First-principles data

| formula | symmetry | system | method | remark | top optical phonon [cm⁻¹] | experiment |
|---|---|---|---|---|---|---|
| tetragonal TaIr2Ga | #123 | - | PBEsol | without LO-TO splitting | 229 | - |
| cubic Tl2NaRhF6 | #225 | - | PET-OMAD-S (machine-learned potential) | without LO-TO splitting | 534 | - |
| ZrTiSn2C4 | P3m1 | - | r²SCAN | without LO-TO splitting | 729 | - |
| tetragonal Sr2NiO2F2 | #139 | - | PBEsol | without LO-TO splitting | 479 | - |
| YInI4 | C2/m | - | LDA | without LO-TO splitting | 182 | - |
| trigonal Ba3Au2Zn2As4 | #164 | - | r²SCAN | without LO-TO splitting | 201 | - |
| rhombohedral Ag4LiI5 | #166 | on the lattice of Na4LiI5 | PBEsol | without LO-TO splitting | 183 | - |
| Ga3Al2P2Sb3 | R3m | +1% biaxial strain in the (0001) plane | PET-OMAD-S (machine-learned potential) | without LO-TO splitting | 361 | - |
| tetragonal Al4PAs2Sb | #82 | - | r²SCAN | without LO-TO splitting | 393 | - |
| trigonal NaLi2YAs2 | #164 | - | MACE-MPA-0 (machine-learned potential) | without LO-TO splitting | 401 | - |
| orthorhombic Cd3Hg2S4Te | #44 | +3% biaxial strain in the (100) plane, other dimensions held | PET-MAD-S 1.6 (machine-learned potential) | without LO-TO splitting | 244 | - |
| BaCaF2 | R-3m | +1.6% uniaxial strain along [11-20], other dimensions held | PBEsol | without LO-TO splitting | 307 | - |
| antifluorite K2S | - | - | PBEsol | without LO-TO splitting | 166 | - |
| trigonal SrIn2H2 | #164 | - | PBEsol | without LO-TO splitting | 1197 | - |
| orthorhombic Cd2InPN4 | #31 | - | PBEsol | without LO-TO splitting | 890 | - |
| beta-cristobalite-type GeO2 | I-42d | - | PBEsol | without LO-TO splitting | 908 | GeO2 (rutile-type, P42/mnm): highest zone-centre phonon 873 cm⁻¹ (300 K, micro-Raman spectroscopy) |